{"compound": "calcium metavanadate", "space_group": "#12", "method": "r2SCAN+rVV10", "binding energy per atom relative to free atoms [eV per atom]": 6.08}
{"compound": "Cs2SO4", "space_group": "Pnma", "method": "DFT (PBEsol)", "remark": "the highest polar mode's", "transverse optical phonon frequency at the Γ point [cm⁻¹]": 1106}
{"compound": "lanthanum phosphate", "space_group": "#14", "system": "on the r2SCAN structure", "method": "G0W0@PBE", "theoretical minimum direct band gap [eV]": 8.81, "observed": "band gap = 8.7 eV"}
{"compound": "potassium ferrite", "space_group": "#61", "method": "optB86b-vdW", "remark": "in its own antiferromagnetic order", "total magnetic moment per atom [μB per atom]": 0.0}
{"compound": "Ca2AlNbO6", "space_group": "P21/c", "method": "DFT (PBEsol)", "εs": 24, "observed": "static permittivity = 30 (dielectric resonator)"}
{"compound": "beta-potassium chromate", "method": "r2SCAN+D4", "remark": "without LO-TO splitting", "highest optical phonon frequency at Γ [cm⁻¹]": 980}
{"compound": "pyrochlore O7Sn2Ta2", "method": "revPBE+D3", "length of lattice vector a [angstrom]": 10.664, "observed": "a = 10.48 Å (diffraction)"}
{"compound": "calcium titanium silicate", "space_group": "#15", "method": "revPBE", "bulk modulus [GPa]": 114, "observed": "bulk modulus = 131.4 GPa (titanite A2/a, isothermal, high-pressure A2/a phase, fit to data above 3.6 GPa, K' fixed at 4, high-pressure X-ray diffraction)"}
{"compound": "chalcopyrite copper gallium telluride", "method": "r2SCAN+D4", "effective isotropic shear modulus μ [GPa]": 28.5, "tensile modulus (isotropic) [GPa]": 73.3, "isotropic Poisson's ratio": 0.285, "C11 [GPa]": 81.4, "C12 [GPa]": 44.7, "C13 [GPa]": 44.7, "observed": "Young's modulus = 60.4 GPa (chalcopyrite, ultrasound)"}
{"compound": "wulfenite (lead molybdate)", "method": "AM05", "effective isotropic shear modulus μ [GPa]": 24.6, "tensile modulus (isotropic) [GPa]": 66.0, "isotropic Poisson's ratio": 0.340, "C11 [GPa]": 105, "C12 [GPa]": 62.0, "C13 [GPa]": 49.8, "observed": "shear modulus = 24.5 GPa (wulfenite, single crystal, 298 K, isotropic average), Young's modulus = 66 GPa, Poisson's ratio = 0.342 (298 K, Hill average from single-crystal elastic constants, ultrasonic pulse), C11 = 109 GPa (wulfenite, 298 K), C12 = 63.2 GPa (experiment of Gabrielyan 1975), C13 = 53 GPa (ultrasound velocities)"}
{"compound": "triclinic ruthenium tetraphosphide", "method": "HSEsol", "cell volume per atom [A^3/atom]": 15, "observed": "volume = 15.44 Å³/atom (diffraction)"}
{"compound": "cobalt monophosphide", "space_group": "#62", "method": "r2SCAN+D4", "spin moment per Co atom [μ_B]": 0.31}
{"compound": "Zn2PN3", "space_group": "Cmc21", "method": "optB86b-vdW", "ΔEf [eV per atom]": -0.5}
{"compound": "spinel Cr2Se4Zn", "method": "r2SCAN0", "theoretical E_gap [eV]": 2.2, "observed": "band gap = 1.28 eV (cubic normal spinel, single crystal, 300 K, optical)"}
{"compound": "pyrophanite (manganese titanate)", "method": "DFT (PBEsol)", "remark": "in its own antiferromagnetic order", "total magnetic moment per atom [μB per atom]": 0.0}
{"compound": "RuO2", "space_group": "P42/mnm", "method": "revPBE", "total magnetic moment per atom [μB per atom]": 0.0}
{"compound": "ZnWO4", "space_group": "P2/c", "method": "r2SCAN+rVV10", "effective isotropic shear modulus μ [GPa]": 59.9, "tensile modulus (isotropic) [GPa]": 161, "isotropic Poisson's ratio": 0.341, "C11 [GPa]": 250, "C12 [GPa]": 122, "C13 [GPa]": 130}
{"compound": "γ-lithium aluminate", "method": "PBE0", "theoretical E_gap [eV]": 7.3}
{"compound": "BaHo2CuO5", "space_group": "Pnma", "method": "DFT (PBE)", "remark": "of the electrons alone, at long wavelengths", "index of refraction": 2.54, "birefringence Δn": 0.526}
{"compound": "rock-salt lead sulfide", "method": "vdW-DF2", "effective isotropic shear modulus μ [GPa]": 27.1, "tensile modulus (isotropic) [GPa]": 68.2, "isotropic Poisson's ratio": 0.257, "C11 [GPa]": 107, "C12 [GPa]": 16.8, "C13 [GPa]": 16.8, "observed": "shear modulus = 32.6 GPa (galena, 293 K), Young's modulus = 83.3 GPa (galena, isotropic mean value for mineral), Poisson's ratio = 0.27 (295 K, Voigt-Reuss-Hill average of measured elastic constants), C11 = 127 GPa (rock salt, 300 K), C12 = 29.8 GPa (galena, single crystal, 298 K)"}
{"compound": "hexagonal close-packed rhenium", "method": "BEEF-vdW", "length of lattice vector a [angstrom]": 2.777, "c lattice constant [angstrom]": 4.487, "observed": "a = 2.76, c = 4.458 Å (powder X-ray diffraction)"}
{"compound": "filled skutterudite CeP12Ru4", "method": "r2SCAN meta-GGA", "ΔEf [eV per atom]": -0.8}
{"compound": "niningerite (magnesium sulfide)", "method": "r2SCAN+rVV10", "effective isotropic shear modulus μ [GPa]": 59.0, "tensile modulus (isotropic) [GPa]": 143, "isotropic Poisson's ratio": 0.209, "C11 [GPa]": 157, "C12 [GPa]": 43.7, "C13 [GPa]": 43.7}
{"compound": "L21 GaNi2Ti", "method": "rVV10", "spin moment per Ni atom [μ_B]": 0.00, "spin moment per Ti atom [μ_B]": 0.00}
{"compound": "hexagonal close-packed technetium", "method": "r2SCAN0", "C33 [GPa]": 644, "C44 [GPa]": 82.1, "C66 [GPa]": 173}
{"compound": "β-Ti3Au", "space_group": "Pm-3n", "method": "rVV10", "length of lattice vector a [angstrom]": 5.129, "observed": "a = 5.096 Å (A15, X-ray diffraction)"}
{"compound": "blue vitriol (CuSO4·5H2O)", "method": "revTPSS", "ΔEf [eV per atom]": -0.9, "observed": "formation enthalpy = -2279.7 kJ/mol for CuSO4(H2O)5 (chalcanthite, 298 K)"}
{"compound": "orthorhombic potassium cyanide", "space_group": "#59", "method": "AM05", "length of lattice vector a [angstrom]": 4.239, "b [angstrom]": 6.217, "c lattice constant [angstrom]": 5.318, "observed": "a = 4.192 Å (5 K, neutron powder diffraction, on the paper's own axes)"}
{"compound": "lanthanum dititanate", "space_group": "#4", "method": "revPBE+D3", "remark": "of the electrons alone, at long wavelengths", "index of refraction": 2.37, "birefringence Δn": 0.129}
{"compound": "body-centered cubic niobium", "method": "RPBE", "C33 [GPa]": 236, "C44 [GPa]": 16.9, "C66 [GPa]": 16.9, "observed": "C44 = 28.4 GPa (bcc)"}
{"compound": "LuPrSe3", "space_group": "#63", "system": "on the r2SCAN+rVV10 structure", "method": "HLE17", "remark": "4f levels left out", "theoretical E_gap [eV]": 1.1, "observed": "optical gap = 1.56 eV (at an unstated temperature, by diffuse reflectance)"}
{"compound": "2H-gallium(II) sulfide", "method": "r2SCAN0", "effective isotropic shear modulus μ [GPa]": 17.5, "tensile modulus (isotropic) [GPa]": 43.0, "isotropic Poisson's ratio": 0.229, "C11 [GPa]": 124, "C12 [GPa]": 31.3, "C13 [GPa]": 4.7, "observed": "C11 = 157 GPa (β, single crystal, Brillouin scattering), C12 = 33.4 GPa (Brillouin scattering by Polian et al.), C13 = 14.3 GPa (single crystal)"}